Computed values

formula, symmetry, functional, volume [Å³/atom], measured
LiI, Fm-3m, r²SCAN, 27.4, volume = 27.00 Å³/atom (diffraction)